DFT results

Within GGA-PBEsol, the (100) tetragonal GaInZn2Sr surface (I4mm) (6.6 Å film) is found to have a computed band gap of 0.00 eV.
Nb substituting for Ge in chalcopyrite ZnGeP2 (I-42d) (1 in 8) was studied in optPBE-vdW, where its net spin moment of the cell equals 0.998 μB and its largest spin moment on one atom equals 0.564 μB.
the (001) chi-Fe5C2 surface (4.9 Å film) was studied in HSE (remark: doubtful: it includes the strain energy of another functional's geometry), where its surface energy equals 1.87 J/m².
orthorhombic AlIn2Sb3 (Imm2) was studied in r²SCAN, where its lattice constant a equals 4.552 Å, its lattice constant b equals 13.62 Å, its lattice constant c equals 6.418 Å, its density equals 5.189 g/cm³, its mean distance to the nearest neighbour equals 2.729 Å and its shortest distance between two atoms equals 2.673 Å.
Within r²SCAN, monoclinic ordered Sr0.75Ca0.25Al2 (Cm) is found to have a lattice constant a of 10.02 Å, a lattice constant b of 5.783 Å and a lattice constant c of 10.06 Å.
PbSe (Cmcm) was studied in GFN1-xTB (tight binding), where its volume equals 26.2 Å³ per atom. Experimentally, PbSe (Fm-3m) has a volume of 28.45 Å³/atom (120 K, diffraction).
Within r²SCAN, the (110) tetragonal NiRuSc2 surface (P4/mmm) (6.7 Å film) is found to have a surface energy of 1.97 J/m².
Ta substituting for In (site 2 of 3) in Pt3In2 (P63/mmc) (1 in 16) was studied in GGA-PBEsol, where its substitution energy equals 0.72 eV.
Within SG4, hexagonal Zn6Au6Ca (P6/mmm) is found to have a density of states within about 0.4 eV of the Fermi level of 0.330 states/eV per atom.
the (0001) trigonal AlGa2Pt2 surface (P-3m1) (10.3 Å film) was studied in PET-OMAD-S (machine-learned potential), where its surface energy equals 1.16 J/m².
monoclinic Sn3ZrS8 (Cm) was studied in rev-vdW-DF2, where its energy of formation equals -0.78 eV per atom.
A neutral N interstitial in SrCa3Zn8 (Cm) (36-atom cell) was studied in r²SCAN, where its density of states within about 0.4 eV of the Fermi level equals 0.458 states/eV per atom.
Within HSE, a neutral Y antisite on the Al site (Y_Al) in tetragonal Al4Nb2Y (I4/mmm) (28-atom cell) (remark: doubtful: the average over energy may be far from the value at the Fermi level itself, and can even change the other way) is found to have a density of states within about 0.4 eV of the Fermi level of 0.442 states/eV per atom.
Within r²SCAN, orthorhombic Cu5PtSc6 (Cmmm) is found to have a density of states within about 0.4 eV of the Fermi level of 0.664 states/eV per atom.
Within vdW-DF2, monoclinic PtCoIr2Sr4 (Pm) is found to have a computed band gap of 0.00 eV.
Within WC, the (111) antifluorite K2Po surface (4.8 Å film) is found to have an electron affinity of 1.72 eV.
monoclinic ZrHf5C4N2 (C2/m) was studied in GGA-PBEsol, where its density of states within about 0.4 eV of the Fermi level equals 0.172 states/eV per atom and its energy of mixing from Zr3C2N and Hf3C2N in the P-3m1 structure equals 3.823 meV/atom.
Within HSE, a Pb atom occupying an Al lattice site (Pb_Al) in tetragonal AlFe2B2 (P4/mbm) (1 in 6) is found to have a substitution energy of 5.60 eV.
Within r2SCAN+D3(BJ), the (101) tetragonal YMg5 surface (P4/mmm) (13.3 Å film) is found to have a surface energy of 1.09 J/m².
Within DFT-LDA, the (110) monoclinic SnInI3 surface (C2/m) (8.6 Å film) is found to have an ionization potential of 5.82 eV.
Within r²SCAN, the (001) orthorhombic In6Ti5 surface (Immm) (13.2 Å film) is found to have a surface energy of 1.39 J/m².
A film with its surfaces parallel to the (110) planes of ordered Ta1.5Nb0.5Mn (about 9 Å thick ({110} on the underlying cubic axes), with Ti for the outermost Mn) was studied in GGA-PBEsol, where its work function equals 4.87 eV.
Within HISS, a free-standing 2D crystal of ordered PtS0.5Se1.5 is found to have a computed widest gap near the Fermi level of 2.323 eV and a computed gap between filled and empty levels of 2.323 eV.
the (100) tetragonal Zn2Au2Sr surface (I4/mmm) (6.3 Å film) was studied in HSE, where its computed band gap equals 0.00 eV.